* CaAlO2 (P21/c): DFT (r2SCAN) crystal density 3.26 g/cm3, energy relative to the most stable decomposition products 55 meV/atom, E_coh 5.81 eV atom⁻¹, electronic density of states at the Fermi level N(E_F) 0.03 per eV per atom
* rock-salt nickel monoxide: hybrid DFT (HSE06) computed smallest valence-to-conduction band separation at the same k-point 4.99 eV, crystal density 6.82 g/cm3; vs experiment: density = 6.79 g/cm³ (298 K); NiO (R-3m): band gap = 4.0 eV (powder, O K-edge x-ray emission and absorption)
* orthorhombic Mg2FeO2(BO3) (#55), (201) facet: r2SCAN+U ionisation energy 5.22 eV
* rhombohedral TaNb2O5 (#166): DFT (r2SCAN) volume per atom 12.4 Å3/atom
* CaNdNi6 (R3m): DFT (r2SCAN) (remark: 4f moments left out; the magnetic order is undecided) largest atomic magnetic moment 0.50 μB, net magnetization 0.16 T, Fermi-level spin polarization magnitude 47 %, energy by which FM order is favored over the best competing order 1 meV per magnetic atom
* orthorhombic CdAlSbSe (010) (#29): r2SCAN+rVV10 ionisation energy 5.08 eV
* Ge2S4F (P21/c): DFT (r2SCAN) crystal density 2.76 g/cm3, energy relative to the most stable decomposition products 12 meV/atom, E_coh 3.66 eV atom⁻¹
* tetragonal CuGa2VN4 (#121): DFT (r2SCAN) computed band gap 0.43 eV
* Ga7Al4As11 (P3m1): DFT (r2SCAN) magnetic moment 0.00 μB per atom
* hexagonal AlTiMo3N6 (#182): isotropic Eliashberg theory in PBEsol isotropic Migdal–Eliashberg critical temperature 9.9 K
* AlB8 (C2/m): DFT (r2SCAN) ΔH_f -0.03 eV atom⁻¹
* CoSnF4 (P21): r2SCAN+U+rVV10 largest atomic magnetic moment 2.64 μB, net magnetization 0.00 T, energy by which FM order is favored over the best competing order -13 meV per magnetic atom